First-principles data

## Ni₃Ti₃GeSi₂ (space group P6̄)
MACE-MPA-0 (machine-learned potential) results
B_0: 167 GPa

## Ti₃NbSi₈ (space group Pmm2), +2% [100] uniaxial strain, lateral dimensions fixed
PBEsol results
ΔE vs. the undeformed cell: 4.546 meV/atom
uniaxial stress σ (positive in tension): 5.394 GPa

## ordered InP₀.₅As₀.₂₅Sb₀.₂₅ (space group R3m)
PET-MAD-S 1.6 (machine-learned potential) results
volume: 28 A^3/atom

## PdPt2Te3 (space group Cmc21), +1% biaxial strain in the (001) plane
PBE results
distance from palladium to the furthest atom in its first coordination sphere: 2.921 Å
relative change in the (001) interplanar spacing: -0.905 %

## tetragonal barium titanate, -1.5% isotropic strain within the (100) plane
PBEsol results
calculated E_g^dir: 2.106 eV
experiment: unstrained BaTiO3 (tetragonal, P4mm): smallest direct gap = 3.13 eV (single crystal, 298 K, from k^2 extrapolation, optical absorption edge)

## PTaC₂ (space group P3m1)
optB88-vdW results
DOS near E_F (about ±0.2 eV): 0.257 states/eV per atom

## tetragonal rutile vanadium dioxide
PBE results
volume: 10 A^3/atom
experiment: volume = 9.77 Å³/atom (diffraction)

## Ga₃PdSr (space group Cmcm), +2% [100] uniaxial strain
r²SCAN results
distance from palladium to the furthest atom in its first coordination sphere: 2.573 Å
average strain perpendicular to the loading direction: -0.581 %

## HfSrTe₆, 2D sheet
PBEsol results
cell length a: 4.285 Å
⟨d_NN⟩: 3.049 Å
z_max − z_min of the atomic positions: 9.133 Å

## siegenite (Ni₂CoS₄)
PBE results
volume: 15 A^3/atom

## orthorhombic calcium hafnate
LDA results
volume: 12 A^3/atom

## AlYN₂ (space group P4/mmm)
PBE+D2 results
volume: 12 A^3/atom

## 14H-silicon carbide (space group P3m1), pressure: 2.5 GPa
PBEsol+D3 results
calculated energy gap: 1.7 eV
experiment: SiC (6H, P63mc) at ambient pressure: band gap = 3.0 eV (300 K)

## ordered Ta₀.₂Nb₀.₈N (space group R3̄m), pressure: 8 GPa
PET-OMat-S (machine-learned potential) results
volume: 11 A^3/atom

## In₃AuCo (space group P3m1)
MACE-MPA-0 (machine-learned potential) results
polycrystalline shear modulus in the Voigt-Reuss-Hill approximation: 34.06 GPa
Young's modulus (Voigt–Reuss–Hill average): 90.25 GPa
C11: 124.7 GPa
C12: 67.18 GPa
C13: 57.37 GPa
C33: 162.4 GPa

## PtSSe (space group P3m1), P3m1 ordering, 25% unlike pairs
LDA results
DOS near E_F (about ±0.4 eV): 0.222 states/eV per atom